Simulation summary

When BaCaCu (I4mm) is calculated with DFT-PBEsol, the Debye temperature from elastic wave velocities is 179.5 K.

We ran optB88-vdW on Ta2Ti2W3 (R-3m) (remark: doubtful: it includes the strain energy of another functional's geometry) and found that its formation energy per atom is -0.01 eV/atom.

We ran DFT-HSE06 on CHf3N3Ru (Pm-3m) and found that its atomic volume is 11.4 Å3/atom.

When CuInNO (Pmc21) is calculated with DFT-HSE06 (remark: doubtful: a missing or small moment may come from starting with too little spin, or none), the calculated Eg is 0.00 eV.

We ran revTPSS on Zn2SeTe (I-42d) and found that its conduction-band effective mass is 0.10 mₑ.

We ran r²SCAN+D3(BJ) on TiSn3S3Se5 (P3m1) (+0.8% uniaxial strain along [1-100]) (remark: doubtful) and found that its lowest q = 0 optical phonon frequency ν_opt (minus sign if imaginary) is 15.49 cm⁻¹.

When AlGaIn2P2Sb2 (P1) is calculated with r²SCAN+rVV10, the calculated smallest direct gap is 1.017 eV.

We ran HSEsol+SOC on TaGe2 (Fddd) and found that its atomic volume is 15.8 Å3/atom. In the lab, TaGe2 (P6222) shows a volume of 15.79 Å³/atom (diffraction).